Computed values

Q: What does PET-OMAD-S (machine-learned potential) give for Pb$_2$GeSe$_3$ (space group P$\bar{3}$m1) (+1.2% shear strain between [0001] and [1-100])?
A: The energy relative to the unstrained structure is 0.528 meV per atom and the shear stress is 0.535 GPa.

Q: What does PET-MAD-S 1.6 (machine-learned potential) give for YGaN$_2$ (space group Cm) (remark: without LO-TO splitting)?
A: The ω$_{max}$(Γ) is 697 cm⁻¹.

Task: estimate the PBEsol+SOC result for titanium(IV) oxide (space group P4$_2$/nmc).
Answer: average volume per atom 9.7 Å^3/atom
Experiment gives TiO2 (P42/mnm) a volume of 10.39 Å³/atom (diffraction).

Task: estimate the PBEsol result for zirconium monosilicide (space group Cmcm).
Answer: mass density 4.934 g cm⁻³, mean NN distance 2.727 Å, a-axis lattice constant 3.691 Å, unit-cell parameter b 6.386 Å, cell parameter along the c axis 6.814 Å and average of the 10 shortest interatomic distances from the Zr site 3.055 Å
In the lab, it shows a = 3.752, b = 9.9, c = 3.749 Å (powder, Debye-Scherrer X-ray diffraction, on the paper's own axes). In the lab, ZrSi (B27 orthorhombic, Pnma) shows a density of 5.56 g/cm³.

Task: estimate the r2SCAN result for rutile germanium(IV) oxide (space group P4$_2$/mnm).
Answer: compression modulus 270 GPa
Measurements on it find a bulk modulus of 258 GPa (rutile, K' fixed at 7).

Task: estimate the EAM (force field) result for Pd$_2$Co$_3$ (space group C2/m).
Answer: compression modulus 186 GPa

Q: What does PBE+D3(BJ) give for HfZrVS6 (space group P3m1)?
A: The mass density is 4.757 g cm⁻³, the mean NN distance is 2.487 Å, the a-axis lattice constant is 3.505 Å, the cell parameter along the c axis is 16.83 Å and the average of the 3 shortest interatomic distances from the S site is 2.488 Å.

Q: What does PBE give for a sheet of As2STe2?
A: The theoretical VBM–CBM gap is 0.71 eV.

Q: What does SevenNet-l3i5 (machine-learned potential) give for Ta2O5 (space group Pmmn)?
A: The average volume per atom is 14.2 Å^3/atom.
Experimentally, Ta2O5 (Pmmm) has a volume of 12.73 Å³/atom (diffraction).

Q: What does revPBE give for Cu$_2$SrAs$_2$ (space group I4/mmm)?
A: The electronic density of states near the Fermi level (within about 0.2 eV) is 0.363 states/eV per atom.

Q: What does PBEsol give for Mg$_2$BVO$_6$ (space group R3) (-4.5% uniaxial strain along [11-20], other dimensions held)?
A: The theoretical minimum direct band gap is 3.081 eV.

Task: estimate the PBE result for Ir$_2$B$_3$C (space group Pmn2$_1$).
Answer: formation energy per atom 0.11 eV atom⁻¹

Task: estimate the PBE result for cubic columbium carbide.
Answer: formation energy per atom -0.59 eV atom⁻¹
In the lab, it shows a formation enthalpy of -33.4 kcal/mol (298 K).

Q: What does PBEsol give for SnSiC2 (space group P-4m2) (+1.5% biaxial strain in the (110) plane)?
A: The a-axis lattice constant is 3.309 Å, the cell parameter along the c axis is 4.790 Å, the mass density is 5.412 g cm⁻³, the mean NN distance is 1.993 Å, the shortest Si–neighbor distance in the first coordination shell is 1.939 Å and the longest Si bond length in the first coordination shell is 1.939 Å.

Task: estimate the GLLB-SC result for V$_4$SrCs$_2$O$_{12}$ (space group P4/mmm) (+1.5% uniaxial strain along [001]).
Answer: effective mass of electrons 3.25 m_e

Task: estimate the PBEsol+U result for Ti$_3$ZrO$_8$ (space group C222) (+1% uniaxial strain along [010]) (remark: doubtful).
Answer: hole effective mass (harmonic mean over directions) 2.795 m_e